Simulation summary

formula	symmetry	system	theory	remark	result	experiment
half-Heusler CuMgBi	F-43m	-	hybrid DFT (HSE06)	-	electronic density of states near the Fermi level (within about 0.2 eV) 0.144 states/eV per atom	-
AsNaS2	#166	-	vdW-DF-cx	-	frequency of the lowest Γ-point optical mode (negative values denote imaginary frequencies) 59.83 cm-1	-
Fe3Ni3SbAs2	P-62m	-	PBEsol+SOC	not the ground state	electronic density of states near the Fermi level (within about 0.4 eV) 0.908 states/eV per atom; largest atomic spin magnetic moment 2.406 μ_B; largest magnitude of the atomic orbital moment μL 0.087 μ_B	-
BeCd3SeTe3	#160	-	DFT (r2SCAN)	-	mean atomic volume 30 Å³ per atom	-
stannite Cu2ZnGeSe4	I-42m	-3.6% uniaxial strain along [100]	DFT (r2SCAN)	-	mean atomic volume 22 Å³ per atom	unstrained Cu2ZnGeSe4 (I-42m): volume = 21.73 Å³/atom (diffraction)
c-N4Zr3	-	(110) plane strained biaxially by -0.5%	PET-OMat-S (machine-learned potential)	-	frequency of the lowest Γ-point optical mode (negative values denote imaginary frequencies) 120.9 cm-1	-
AgLi2O4P	#121	-	DFT (r2SCAN)	-	D_calc 4.183 g/cm3; average nearest-neighbor distance 1.759 angstrom; unit-cell edge length a 4.821 angstrom; unit-cell parameter c 7.403 angstrom; Li-site bond length averaged over the 4 nearest neighbours 1.998 angstrom	-
hexagonal B2Ta	-	under uniaxial strain of -1% in the [11-20] direction	hybrid DFT (HSE06)	-	electronic density of states near the Fermi level (within about 0.2 eV) 0.277 states/eV per atom; Fermi velocity averaged over the Fermi surface 10.44 10⁵ m/s; strain energy 1.635 meV atom⁻¹; tension-positive uniaxial stress -5.915 GPa	-